Computed values

* orthorhombic WBaF8 (Pmmn): r2SCAN atomic volume 13.0 Å³/atom
* CuSc3O5 (Pm): r2SCAN theoretical energy gap 2.20 eV
* rhombohedral TaBe2KO5 (R3m): r2SCAN volumetric mass density 5.64 g/cm^3, formation energy ΔEcp relative to the most competing phases 120 meV/atom, E_coh 6.23 eV/atom
* orthorhombic alumina (Al2O3) (Cmc2_1): r2SCAN modulus of elasticity in shear 48 GPa, E-modulus 123 GPa; vs measured: Al2O3 (phase not stated): shear modulus 159 GPa (ceramic, 99.9 wt% alumina), Young's modulus 400 GPa (fiber)
* orthorhombic ZrSc2Y2P3 (P2_12_12_1): r²SCAN+rVV10 atomic volume 20.0 Å³/atom
* CoPd5Si2 (P21/m), (101) surface: r2SCAN E_surf 1.54 J/m²
* Nb3V2Ge (C2): r2SCAN volumetric mass density 7.91 g/cm^3, formation energy ΔEcp relative to the most competing phases 30 meV/atom, E_coh 5.68 eV/atom, DOS at the Fermi level 0.97 per eV per atom
* triclinic VPtSbS6 (P-1): r²SCAN+rVV10 atomic volume 20.4 Å³/atom
* SrCaSi (F-43m): LAK theoretical min. direct gap 0.94 eV, theoretical SOC-corrected band gap 0.93 eV
* monoclinic CrSrF6 (C2/m): r²SCAN+U volumetric mass density 4.21 g/cm^3, formation energy ΔEcp relative to the most competing phases -62 meV/atom
* BiCu3Fe4O12 (Im-3): r2SCAN max. atomic moment 3.37 μ_B, ferromagnetic stabilization energy relative to the lowest competing magnetic order 18 meV per magnetic atom
* orthorhombic ZnY2SrO5 (Pna2_1): r²SCAN+rVV10 volumetric mass density 5.71 g/cm^3, formation energy ΔEcp relative to the most competing phases 28 meV/atom, E_coh 6.16 eV/atom
* trigonal TiGaSbO6 (P321): r²SCAN+rVV10 net spin moment 0.00 μ_B/atom
* triclinic TiCaSe2 (P-1): r2SCAN max. atomic moment 1.05 μ_B, net magnetization 0.00 T
* trigonal Ir3Ga2ScFe6O18 (P-31m): r2SCAN net magnetization μ₀M with unconstrained spin directions 0.00 T, net magnetization per magnetic atom after relaxation of the spin directions 0.00 μ_B
* MnFeAs (Cmc21): r2SCAN modulus of elasticity in shear 30 GPa, E-modulus 81 GPa
* triphylite (lithium iron phosphate): r²SCAN+U max. atomic moment 3.46 μ_B, net magnetization 0.00 T, ferromagnetic stabilization energy relative to the lowest competing magnetic order -13 meV per magnetic atom; vs measured: ordered moment 3.8 μB (olivine, for Fe, neutron diffraction), saturation moment per atom 0.6286 μB (orthorhombic olivine, single crystal, in a saturating field, 5 K, pulsed-field magnetization)
* monoclinic BeZn4O5 (P2_1): r2SCAN atomic volume 10.6 Å³/atom
* K5SiP3 (P21/c), (101) surface: r2SCAN E_surf 0.23 J/m²
* cubic Ru4Co3NaO12 (Im-3): r2SCAN E_form -1.25 eV/atom
* orthorhombic AuSrSF (Cmme): r2SCAN volumetric mass density 7.07 g/cm^3, formation energy ΔEcp relative to the most competing phases -12 meV/atom, E_coh 4.52 eV/atom
* FeCoGa2 (P4/mmm): r2SCAN (remark: the magnetic order is undecided) max. atomic moment 2.37 μ_B, net magnetization 0.00 T, abs(P(EF)) 0.00 %, ferromagnetic stabilization energy relative to the lowest competing magnetic order -1 meV per magnetic atom
* tetragonal Be4Nb3TaB4 (P4_2cm): r2SCAN atomic volume 10.0 Å³/atom
* orthorhombic Sr3BaSi2 (Pmn2_1): r²SCAN+rVV10 E_form -0.48 eV/atom